YTaO4 (C2/m)
functional: DFT (PBE)
isotropic shear modulus μ (Hill approximation): 40.10 GPa
Hill Young's modulus EH: 110.3 GPa
Poisson's ratio (Voigt–Reuss–Hill average): 0.375
experimental value: YTaO4 (P2/c): Young's modulus = 182 GPa (film, nanoindentation)

In3GaAlSb5 (R3m)
functional: PET-OMat-S (machine-learned potential)
isotropic shear modulus μ (Hill approximation): 19.40 GPa
Hill Young's modulus EH: 49.91 GPa
C11: 68.03 GPa
C12: 26.96 GPa
C13: 20.57 GPa
C33: 78.40 GPa

Cd4SeS3 (P-43m)
functional: PBE+D3
isotropic shear modulus μ (Hill approximation): 15.19 GPa
Hill Young's modulus EH: 41.87 GPa
mixing energy relative to CdSe and CdS in the F-43m structure: 4.719 meV per atom
Poisson's ratio (Voigt–Reuss–Hill average): 0.378
vL (polycrystal): 3.955 km/s
isotropic aggregate VS: 1.752 km/s

TaNbN (P4/nmm)
functional: PET-MAD-S 1.6 (machine-learned potential)
isotropic shear modulus μ (Hill approximation): 117.8 GPa
Hill Young's modulus EH: 304.3 GPa
C11: 413.4 GPa
C12: 212.3 GPa
C13: 152.1 GPa
C33: 356.2 GPa

Al2NP (P3m1)
functional: PET-OMAD-S (machine-learned potential)
isotropic shear modulus μ (Hill approximation): 45.12 GPa
Hill Young's modulus EH: 119.2 GPa
C11: 166.3 GPa
C12: 76.52 GPa
C13: 66.82 GPa
C33: 264.2 GPa

B2 FeCo (Pm-3m)
functional: MACE-MPA-0 (machine-learned potential)
isotropic shear modulus μ (Hill approximation): 111.7 GPa
Hill Young's modulus EH: 285.1 GPa
enthalpy of mixing ΔH_mix with respect to pure Im-3m iron and Im-3m cobalt: -106.1 meV per atom
Poisson's ratio (Voigt–Reuss–Hill average): 0.276
vL (polycrystal): 6.648 km/s
isotropic aggregate VS: 3.697 km/s

Al4MgZnO8 (F-43m)
functional: MACE-MPA-0 (machine-learned potential)
isotropic shear modulus μ (Hill approximation): 98.86 GPa
Hill Young's modulus EH: 253.1 GPa
highest Γ-point phonon frequency of the simulation cell: 726.6 cm⁻¹
mixing energy relative to Al2ZnO4 and Al2MgO4 in the Fd-3m structure: -3.492 meV per atom
Poisson's ratio (Voigt–Reuss–Hill average): 0.280
vL (polycrystal): 9.033 km/s

SnGeSi4 (Imm2)
functional: DFT (PBEsol)
isotropic shear modulus μ (Hill approximation): 49.60 GPa
Hill Young's modulus EH: 122.7 GPa

Ga3P2N (Cmc21)
functional: MACE-MPA-0 (machine-learned potential)
isotropic shear modulus μ (Hill approximation): 39.26 GPa
Hill Young's modulus EH: 98.44 GPa
mixing energy relative to GaN and GaP in the P63mc structure: 139.4 meV per atom
Poisson's ratio (Voigt–Reuss–Hill average): 0.254
Vickers hardness predicted by an empirical model: 5.928 GPa
vL (polycrystal): 5.108 km/s

Hf3ZrN4 (C2/m)
functional: PET-OMat-S (machine-learned potential)
isotropic shear modulus μ (Hill approximation): 134.5 GPa
Hill Young's modulus EH: 341.9 GPa
Poisson's ratio (Voigt–Reuss–Hill average): 0.271
vL (polycrystal): 5.967 km/s
isotropic aggregate VS: 3.343 km/s
θD from elastic constants: 486.9 K

Si3C2Ge (I-4m2)
functional: MACE-MPA-0 (machine-learned potential)
isotropic shear modulus μ (Hill approximation): 65.55 GPa
Hill Young's modulus EH: 170.7 GPa
C11: 243.8 GPa
C12: 69.60 GPa
C13: 111.0 GPa
C33: 226.1 GPa

NaAgSc2Se4 (P4/mmm)
functional: PET-MAD-S 1.6 (machine-learned potential)
isotropic shear modulus μ (Hill approximation): 44.81 GPa
Hill Young's modulus EH: 113.6 GPa
C11: 131.5 GPa
C12: 39.55 GPa
C13: 49.50 GPa
C33: 212.2 GPa